Calculated properties

Experimentally, CuNbO3 (C2/m) has a volume of 13.54 Å³/atom (diffraction). According to SevenNet-0 (machine-learned potential), CuNbO<sub>3</sub> (P2<sub>1</sub>/c) has an atomic volume of 11.5 Å^3/atom.
According to PET-OMAD-S (machine-learned potential), Zn<sub>2</sub>TaN<sub>3</sub> (C2/m) has an atomic volume of 10.3 Å^3/atom.